Task: estimate the GGA-PBEsol result for Zn3Mg2Te2O3 in P1.
Answer: calculated smallest direct gap 0.752 eV

Task: estimate the HSE06 hybrid DFT result for lead hafnium oxide in P4mm.
Answer: calculated smallest direct gap 3.622 eV
Experiment gives PbHfO3 (perovskite, Pbam) a band gap of 3.4 eV (optical measurement).

Task: estimate the r2SCAN meta-GGA result for Ba2KO6I in Fm-3m (remark: doubtful).
Answer: hole mass (harmonic mean over directions) 2.284 m_e

Task: estimate the r2SCAN meta-GGA result for AlGaO3 in C2/c (on the lattice of ScGaO3).
Answer: mean electron mass 0.27 m_e